Simulation summary

Calculations on monoclinic Ce3O8Ti (space group C2/m, monoclinic) with MACE-MPA-0+D3(BJ) (machine-learned potential) yield a lowest Γ-point phonon frequency excluding acoustic modes (imaginary reported as negative) of -214.7 cm-1.
With TASK, we obtain for half-Heusler AsCoZr a direction-averaged hole mass mh (harmonic mean) of 1.186 m₀.
Calculations on tetragonal CdGe3S2Te2 (space group P4/mmm, tetragonal) with DFT-PBE (remark: doubtful) yield a density of electronic states g(E) within roughly 0.2 eV on either side of the Fermi level of 0.167 states/eV per atom.
Calculations on lithium formate monohydrate (LiCH3O3) with r²SCAN+D4 yield a formation energy of -1.31 eV/atom.
Calculations on In6AlAs4Sb3 (space group Imm2) (-0.5% biaxial strain in the (001) plane) with PBE+D3(BJ) yield an E_strain of 0.320 meV atom⁻¹ and an average in-plane stress (tensile positive) of -0.337 GPa.
Calculations on tetragonal IrLaSi3 (space group I4mm, tetragonal) ((110) in-plane biaxial strain of -2.25%, no out-of-plane cell relaxation) with MACE-MPA-0 (machine-learned potential) yield a lowest Γ-point phonon frequency excluding acoustic modes (imaginary reported as negative) of 109.8 cm-1.
Calculations on rhombohedral GaInO6Sc2 (space group R3, rhombohedral) (ε_[0001] = -3%, uniaxial) with revPBE yield a direction-averaged hole mass mh (harmonic mean) of 1.553 m₀.
Calculations on a sheet of GaSbSeTe2 with DFT-HSE06 yield a calculated VBM–CBM gap of 0.64 eV.
With rigid-ion Morse (force field), we obtain for SnSi2O6 (space group C2) (-3% uniaxial strain along [100]) (remark: without LO-TO splitting) a highest-frequency Γ mode without LO–TO splitting of 1011 cm-1.
With DFT-r2SCAN, we obtain for SiGe (space group R3m) (+1% biaxial strain in the (0001) plane, other dimensions held) a calculated direct gap Eg,dir of 0.694 eV.
When InN (Fm-3m) is measured, the bulk modulus is 170 GPa (rocksalt). Calculations on B1 InN with DFT-PBE yield a bulk modulus B0 of 155 GPa.
With DFT-PBEsol, we obtain for trigonal Ga3In2N6Y (space group P3m1, trigonal) ((0001)-plane biaxial strain: -1.5%) a calculated VBM–CBM gap of 0.55 eV.
With DFT-PBE, we obtain for tetragonal BiO4Sb (space group I4_1/a, tetragonal) (2.5 GPa) a relative change in volume ΔV/V0 of -2.127 %.
With PET-OMat-S (machine-learned potential), we obtain for rhombohedral C3Hf2NZr2 (space group R-3m, rhombohedral) ((10-10)-plane biaxial strain: +1.6%) an atomic volume of 12.9 Å³ per atom.
Calculations on tetragonal FeMnPd (space group I4mm, tetragonal) (cell parameters taken from MnFeNi) with DFT-PBE yield an average nearest-neighbour interatomic distance of 2.400 Å and a mean bond length between the Pd site and its 12 nearest neighbours of 2.573 Å.
Calculations on a sheet of Ge with GFN1-xTB (tight binding) yield a density of electronic states g(E) within roughly 0.2 eV on either side of the Fermi level of 0.112 states/eV per atom and an average in-plane Young's modulus Y2D of 48.55 N/m.
With PBE+D3(BJ), we obtain for orthorhombic AlGaInP3 (space group Imm2, orthorhombic) ((001) in-plane biaxial strain of +3%, no out-of-plane cell relaxation) a CBM effective mass of 0.09 m₀.
With DFT-PBEsol, we obtain for tetragonal O2Zr (space group P4_2/nmc, tetragonal) (remark: doubtful) a direction-averaged hole mass mh (harmonic mean) of 1.570 m₀.
With DFT (LDA), we obtain for monoclinic Cd6S3Se2Te (space group Cm, monoclinic) (ε_[100] = -1%, uniaxial) an atomic volume of 26.5 Å³ per atom.
Measurements on MnTe (P63/mmc) find an ordered moment of 4.62 μB (for Mn, at 2 K, by neutron diffraction, on a single crystal). Calculations on MnTe (space group P63/mmc) (+3% biaxial strain in the (11-20) plane, other dimensions held) with DFT-PBEsol yield a mean Fermi speed of 3.234 10⁵ m/s, a maximum local spin moment of 3.760 Bohr magnetons, an E_strain of 8.637 meV atom⁻¹ and an average in-plane stress (tensile positive) of 2.646 GPa.
With DFT-PBEsol, we obtain for tetragonal NbNi (space group P4/nmm, tetragonal) (7.5 GPa) a cell parameter a of 3.102 Å, a unit-cell parameter c of 5.664 Å, a mass density of 9.239 g/cc, an average nearest-neighbour interatomic distance of 2.538 Å and a mean bond length between the Nb site and its 14 nearest neighbours of 2.828 Å.
Calculations on trigonal Hf2MoN4Zr (space group P3m1, trigonal) with MACE-MPA-0 (machine-learned potential) yield an atomic volume of 11.8 Å³ per atom.
With HSE06@PBE, we obtain for a sheet of GeBi2Te4 (+0.8% biaxial strain in its plane) (remark: doubtful) an electron affinity (EA) of 4.71 eV.
With DFT-PBEsol, we obtain for beta′-AuZn (8 GPa) (remark: without LO-TO splitting) a highest-frequency Γ mode without LO–TO splitting of 167 cm-1.